Experiment gives undoped LiNb3O8 (P21/c) a band gap of 3.76 eV (powder, diffuse reflectance). We ran DFT-HSE06 on Cd substituting for Li in LiNb3O8 in P21/m (1 in 4) and found that its computed widest gap near the Fermi level is 3.931 eV and its computed gap between filled and empty levels is 0.000 eV.

When the neutral V_Te defect (next to 3 Zr) in rhombohedral Zr3TaTe8 in R-3m, no. 166 (relative to the pure elements, supercell of 24 atoms) is calculated with PET-OMat-S (machine-learned potential) (remark: doubtful: it includes the strain energy of another functional's geometry), the formation energy is 2.60 eV.

We ran DFT-r2SCAN on Ga substituting for Sn (site 2 of 4) in La3Ru2Sn7 in P2/m (1 in 14) and found that its density of states within about 0.4 eV of the Fermi level is 0.599 states/eV per atom.

When orthorhombic Mo12IrNiAl2 in Pmm2, no. 25 is calculated with DFT-r2SCAN, the lattice constant a is 4.923 Å, the lattice constant b is 4.931 Å and the lattice constant c is 9.891 Å.

When orthorhombic nickel metavanadate in Amm2, no. 38 is calculated with mBEEF, the magnetic moment is 0.22 μB per atom.

We ran DFT (LDA) on Mg6InAl in P4/mmm and found that its formation energy is -0.06 eV per atom.

We ran DFT-HSE06 on the Y_Sc defect in hexagonal delafossite ScCuO2 (1 out of 8) and found that its substitution energy is 0.39 eV.

When monoclinic Nb2VCr in C2, no. 5 is calculated with vdW-DF2, the density of states within about 0.4 eV of the Fermi level is 1.250 states/eV per atom and the energy of mixing from V3Cr and Nb3Cr in the Immm structure is 22.57 meV/atom.